{"compound": "ordered In0.5Al0.5As0.5Sb0.5", "space_group": "R3m", "method": "revPBE+D3(BJ)", "V/N [Å3/atom]": 22.4}
{"compound": "SiO2", "space_group": "I41/amd", "system": "+3% biaxial strain in the (100) plane", "measured": "unstrained SiO2 (P3121): volume = 12.58 Å³/atom (diffraction)", "method": "BKS (force field)", "V/N [Å3/atom]": 8.5}
{"compound": "Na3VAs2Cl2", "space_group": "Fmm2", "method": "GGA-PBE", "remark": "doubtful", "effective mass of electrons [m₀]": 3.49}
{"compound": "TaRuCo2", "space_group": "P4/mmm", "method": "r²SCAN", "remark": "doubtful: it includes the strain energy of another functional's geometry", "E_f [eV/atom]": -0.10}
{"compound": "La2AuCuSe4", "space_group": "Pma2", "method": "MACE-MPA-0 (machine-learned potential)", "V/N [Å3/atom]": 25.2}
{"compound": "ordered Mg0.5Cd0.25Zn0.25S", "space_group": "Pm", "method": "GGA-PBE", "effective mass of electrons [m₀]": 0.20}
{"compound": "Ta3N5", "space_group": "Imm2", "system": "+3% biaxial strain in the (001) plane", "method": "LDA", "computed minimum direct band gap [eV]": 1.124}
{"compound": "C", "space_group": "Fd-3m", "system": "+1.5% biaxial strain in the (001) plane", "measured": "C (diamond, Fd-3m): static permittivity = 5.5 (undoped)", "method": "GGA-PBEsol", "static dielectric constant ε0": 5.9}
{"compound": "GaAl2BN4", "space_group": "Pmm2", "method": "LDA", "effective mass of electrons [m₀]": 0.40}
{"compound": "ordered BeTe0.25Se1.75", "space_group": "F-43m", "method": "r²SCAN", "computed Eg [eV]": 0.00}
{"compound": "SnS2", "system": "2D sheet", "method": "PBE+D3(BJ)", "electron affinity (EA) [eV]": 5.17}
{"compound": "Mn2S3", "space_group": "R-3c", "method": "rSCAN", "remark": "not the ground state", "net magnetization [μ_B/atom]": 1.60}